Calculated properties

Calculations on aluminum on the silicon site (AlSi) in cubic Co1 Ni3 Si8 in Pm-3m (12.5% Al) with DFT-PBE (remark: doubtful) yield a density of states within about 0.4 eV of the Fermi energy of 0.227 states/eV per atom. With RPBE, we obtain for the (10-10) face of trigonal Cu1 Pt1 Sn2 in P-3m1 (7.0 Å film) (remark: doubtful: it includes the strain energy of another functional's geometry) an E_surf of 0.81 J m⁻². Calculations on monoclinic O12 P2 Sb1 Sr5 in P2/m with DFT-PBE yield a mean atomic volume of 12.8 A^3/atom. With PET-OMat-S (machine-learned potential), we obtain for trigonal Co3 Ir1 Ru2 in P-3m1 a ΔH_f of 0.13 eV per atom. Experiment gives the (110) surface of GaP (F-43m) an electron affinity of 3.74 eV ((110) face, photoemission ionisation energy less the band gap). With DFT (r2SCAN), we obtain for the (110) face of zinc-blende gallium phosphide in F-43m (3.9 Å film) a conduction band minimum below the vacuum level of 3.67 eV. Calculations on the (10-10) face of trigonal C2 Cr1 Mo1 in P-3m1 (4.9 Å film) with PBE+D2 (remark: doubtful) yield a density of states within about 0.2 eV of the Fermi energy of 0.866 states/eV per atom. With DFT (LDA), we obtain for the (110) surface of Pb2SSe in P4mm (9.2 Å film) (remark: doubtful: it includes the strain energy of another functional's geometry) an E_surf of 0.44 J m⁻². Calculations on the (0001) face of hcp rhodium in P63/mmc (4.4 Å film) with DFT-PBEsol yield an E_surf of 2.35 J m⁻². Calculations on the (110) face of B2 LiAg (4.4 Å film) with PBE+D3 yield an E_vac − E_F of 3.43 eV. Calculations on a two-dimensional structure of monoclinic Mo3 S5 Se1 in Cm (2 layers) with HSE06@PBE (remark: doubtful) yield a valence band maximum below the vacuum level of 5.25 eV. Calculations on the (110) face of cubic Al1 Mo1 Ti2 in Fm-3m (4.4 Å film) with DFT (LDA) (remark: doubtful: it includes the strain energy of another functional's geometry) yield an E_surf of 2.44 J m⁻². With DFT-PBE, we obtain for orthorhombic C3 Ta2 V1 in Immm an average distance from V to its 6 nearest neighbors of 2.177 Å. Experiment gives NiSi2 (Fm-3m) a work function of 5.03 eV. Calculations on the (110) face of CaF2-type nickel disilicide (7.6 Å film) with DFT-PBEsol yield an E_vac − E_F of 4.68 eV. Calculations on triclinic Ge1 O12 Te4 Ti1 in P-1 with DFT-PBEsol yield a Te2GeO6–Te2TiO6 mixing energy (P21/c endmembers as reference) of 0.880 meV atom⁻¹. Calculations on Hf2S3Se in P3m1 with PBE+D3(BJ) yield a unit cell dimension a of 3.632 Å and a c-axis lattice parameter of 11.82 Å. With DFT (r2SCAN), we obtain for neutral germanium on the silicon site (GeSi) in trigonal Ge5 Si1 in P3m1 (24-atom cell, Ge-rich) (remark: doubtful: it includes the strain energy of another functional's geometry) a formation energy of 0.05 eV. With PBEsol+D3, we obtain for the (010) surface of Cd2SiO4 in Pbam (9.7 Å film) (remark: doubtful: it includes the strain energy of another functional's geometry) an E_surf of 1.75 J m⁻². With GFN1-xTB (tight binding), we obtain for hexagonal Mo1 Nb1 Se4 in P-6m2 (remark: doubtful: it relaxed to a cell whose proportions differ from the given one's by over 8%) a density of states within about 0.4 eV of the Fermi energy of 0.584 states/eV per atom. Calculations on AgY in Pm-3m with DFT (r2SCAN) yield a density of states within about 0.2 eV of the Fermi energy of 0.596 states/eV per atom and an average Fermi velocity of 6.012 10⁵ m/s. Measurements on SnS2 (P-3m1) find a band gap of 2.2 eV (n-type). With r2SCAN+rVV10, we obtain for antimony on the tin site (SbSn) in 2H-tin disulfide (1 in 9) (remark: doubtful) a theoretical largest energy gap near the Fermi level of 0.397 eV. With DFT (LDA), we obtain for PtSSe in P21/m a ΔH_f of -0.46 eV per atom. Calculations on hexagonal Mg3 Sn1 in P63/mmc with r2SCAN+SOC yield a density of states within about 0.2 eV of the Fermi energy of 0.418 states/eV per atom. With DFT-PBE, we obtain for a two-dimensional structure of Bi1 Sb3 Se2 Te4 a conduction band minimum below the vacuum level of 4.28 eV. With DFT-PBE, we obtain for the (100) face of orthorhombic Al1 As5 Ga4 in Imm2 (8.1 Å film) (remark: doubtful: it includes the strain energy of another functional's geometry) an E_surf of 0.60 J m⁻².